When CrMoN2 (P3m1) (-1% uniaxial strain along [1-100]) is calculated with TPSS, the average volume per atom is 9.1 Å³ per atom.
When ordered Cs0.5Rb0.5Cl4 (Pc) (-0.75% (100) biaxial strain) is calculated with GGA-PBE, the lattice constant b is 7.517 Å, the crystal density is 2.453 g/cm³, the mean nearest-neighbor separation is 2.486 Å and the shortest center-to-vertex distance in the Cs coordination polyhedron is 3.496 Å.
When ordered InGa0.5Al0.5O3 (R3) (-1.5% strain applied along the [1-100] axis) is calculated with PBEsol+D3(BJ), the calculated E_gap is 2.13 eV.
We ran SCAN on ScCo3C (Pm-3m) (remark: doubtful) and found that its mean density of states in a window of roughly ±0.2 eV centred on EF is 0.372 states/eV per atom.
We ran r2SCAN meta-GGA on LaZn3Si2 (P6/mmm) (starting from the P6/mmm structure) and found that its lattice parameter a is 5.625 Å, its unit cell dimension c is 3.969 Å, its crystal density is 5.974 g/cm³, its mean nearest-neighbor separation is 2.678 Å and its shortest interatomic distance involving Zn is 2.564 Å.
We ran rev-vdW-DF2 on WMo3Te8 (Pmm2) (-1.6% biaxial strain in the (010) plane) (remark: doubtful) and found that its conduction-band effective mass is 0.44 m_e.
When Si2N2O (Cmc21) (at 10 GPa) is calculated with GGA-PBE, the low-frequency dielectric constant is 6.2. Measurements on Si2N2O (Cmc21) find a static permittivity of 6.1 (ceramic, sintered with lithium oxide additive).
When hexagonal-diamond Ge (+1.5% (0001) biaxial strain) is calculated with GFN1-xTB (tight binding), the lowest zone-center optical phonon frequency (negative if imaginary) is 50.40 1/cm.
When BaSrLaRuO6 (R3) (-3% (0001) biaxial strain) is calculated with HSE06@PBE, the calculated E_gap is 2.31 eV.
When 2H-AlP is calculated with PBE0@PBE, the calculated direct band gap is 3.886 eV. Experimentally, AlP (phase not stated) has a smallest direct gap of 3.62 eV (77 K).
When ZrN (P63/mmc) (-1% (0001) biaxial strain) is calculated with r2SCAN meta-GGA, the mean density of states in a window of roughly ±0.2 eV centred on EF is 0.272 states/eV per atom.
When ordered Zr0.25Ti0.75Si0.75Ge0.25 (Pm) (biaxially strained by +3.6% in the (001) plane, cell otherwise fixed) is calculated with DFT-LDA, the mean density of states in a window of roughly ±0.2 eV centred on EF is 0.431 states/eV per atom.
We ran GW (G0W0@PBE) on ordered GaP0.5As0.25Sb0.25 (Pmm2) and found that its calculated direct band gap is 0.938 eV.
When 1T-PtSe2 (P-3m1) is calculated with optB88-vdW (remark: doubtful: it relaxed to a cell whose proportions differ from the given one's by over 8%), the VRH shear modulus G is 27.14 GPa, the isotropic Young's modulus in the Voigt–Reuss–Hill (VRH) scheme is 67.27 GPa, the second-order elastic constant C11 is 157.1 GPa, the second-order elastic constant C12 is 50.26 GPa, the second-order elastic constant C13 is 27.31 GPa and the second-order elastic constant C33 is 25.04 GPa. Experimentally, PtSe2 (layered, P-3m1) has a C33 of 31.8 GPa (film, low-frequency Raman and coherent phonon spectroscopy).
When TaVS5 (Pm) is calculated with GGA-PBEsol, the average volume per atom is 20.0 Å³ per atom.
We ran HSE06 hybrid DFT on LaCeBr6 (P-6) (+3% strain applied along the [0001] axis) and found that its net magnetic moment μ is 0.12 Bohr magnetons per atom.
When ordered Hg0.25Zn0.75S (P3m1) (+1.5% (0001) biaxial strain) is calculated with GGA-PBE (remark: without LO-TO splitting), the ω_max(Γ) is 316 1/cm.
We ran GGA-PBEsol on TiCrCo2Sb2 (R3m) (+1.5% strain along the [11-20] axis, no transverse cell relaxation) and found that its mean nearest-neighbor separation is 2.478 Å, its shortest center-to-vertex distance in the Cr coordination polyhedron is 2.474 Å and its maximum distance from Cr to its first-shell neighbors is 2.551 Å.
We ran GGA-PBEsol on ordered Cd0.8Hg0.2S (Cm) and found that its formation energy from the elements is -0.53 eV/atom.
We ran vdW-DF-C09 on Ba3Ti2SnO9 (Pmm2) and found that its conduction-band effective mass is 0.71 m_e.
When KTiPBr (R3m) is calculated with GGA-PBEsol, the lattice parameter a is 3.779 Å, the unit cell dimension c is 22.75 Å, the crystal density is 3.502 g/cm³ and the mean nearest-neighbor separation is 2.708 Å.
When PbSi4C3Ge2 (P3m1) is calculated with rVV10, the formation energy from the elements is 0.16 eV/atom.
We ran CHGNet 0.3.0 (machine-learned potential) on TiW2CN2 (P3m1) (at 2 GPa) and found that its average volume per atom is 12.1 Å³ per atom.
We ran PET-OMAD-S (machine-learned potential) on willemite-II Si3N4 (I-43d) (+2% strain applied along the [111] axis) and found that its strain energy per atom is 5.665 meV per atom and its applied uniaxial stress (σ > 0 for tension) is 9.432 GPa.